| Compound | Symmetry | System | measured | Method | Remark | Result |
|---|---|---|---|---|---|---|
| TiHfO4 | F-43m | on the lattice of GeHfO4 | TiHfO4 (orthorhombic, Pbcn): optical gap 3.42 eV (film, annealed, indirect allowed transition, XPS Hf:Ti 0.38:0.62, optical absorption) | HSE03 | - | calculated Eg 5.90 eV |
| ZrSiO4 | P6_3mc | - | ZrSiO4 (I41/amd): volume 10.90 Å³/atom (diffraction) | PBEsol | - | volume per atom 23.3 Å³/atom |
| NbPBr | P-6m2 | +1.5% biaxial strain in the (0001) plane | - | rev-vdW-DF2 | doubtful | near-Fermi-level density of states (DOS, window half-width ≈ 0.2 eV) 0.431 states/eV per atom |
| HfZrO4 | Pc | - | - | GW (G0W0 from PBE) | - | calculated Eg 5.51 eV |
| Sn2Ge2SSe3 | Pm | +1.5% biaxial strain in the (001) plane | - | r2SCAN+rVV10 | - | volume per atom 25.3 Å³/atom |
| B2 ScPt | - | - | - | LDA | - | bulk modulus 162 GPa |
| Zr2Rh4AlPb | R-3m | - | - | r²SCAN | - | volumetric mass density 10.23 g/cm3; nearest-neighbor distance averaged over all atoms 2.646 Å; a-axis lattice constant 4.501 Å; cell parameter along the c axis 22.99 Å; avg. NN distance at the Pb site (14 neighbors) 3.076 Å |
| NiZnSe2 | R-3m | -1.6% biaxial strain in the (0001) plane | - | PET-OMat-S (machine-learned potential) | - | strain-induced change in total energy 3.265 meV/atom; half-trace of the in-plane stress tensor (compression negative) -1.931 GPa |
| VSe | Cmcm | - | - | PBEsol | - | distance from V to its farthest first-shell neighbor 2.571 Å |
| Ga2B3As5 | R3m | - | - | PBEsol | - | ΔEf 0.06 eV per atom |
| Fe5Co3Ni2 | Cmmm | - | - | r²SCAN | - | D(EF) 0.863 states/eV per atom; spin polarization P close to the Fermi level -71.45 %; maximum atom-resolved spin moment 3.099 μ_B |
| WMo3S8 | P-6m2 | - | - | rVV10 | - | volume per atom 18.6 Å³/atom |